Computed values

HSE03 gives SnGe₂C (space group R3m) a calculated electronic band gap of 0.00 eV. rev-vdW-DF2 gives wurtzite indium(III) arsenide (space group P6₃mc) an atomic volume of 29.6 Å³/atom. Experiment gives InAs (F-43m) a volume of 27.79 Å³/atom (diffraction). HISS predicts that Mg5Y3 (space group I4/mmm) (on the lattice of Mg5Sc3) has a calculated electronic band gap of 0.00 eV. GGA-PBEsol gives InSn₂ (space group C2/m) an atomic volume of 26.3 Å³/atom. r²SCAN predicts that Ca2PdO4 (space group Cmmm) has an atomic volume of 14.4 Å³/atom. SevenNet-l3i5 (machine-learned potential) predicts that Ti₆FeRuRh₄ (space group I4/mmm) (remark: doubtful: it relaxed to a cell whose proportions differ from the given one's by over 8%) has a bulk elastic modulus of 177 GPa. MACE-MPA-0 (machine-learned potential) predicts that ordered MgAl₀.₅Ga₁.₅O₄ (space group R3̄m) has an atomic volume of 10.5 Å³/atom. r²SCAN predicts that RbScGeBr₃Cl₃ (space group P1) has an average ε∞ of 3.280 and a long-wavelength index of refraction (isotropic average) of 1.811.